Simulation summary

[PBEsol] MgIn2S4 (I-4): cell volume per atom = 24.8 Å³ per atom; vs experiment: MgIn2S4 (Fd-3m): volume = 21.80 Å³/atom (diffraction)
[r²SCAN] MoTiSiGe3 (C2), -0.75% biaxial strain in the (010) plane: cell volume per atom = 14.9 Å³ per atom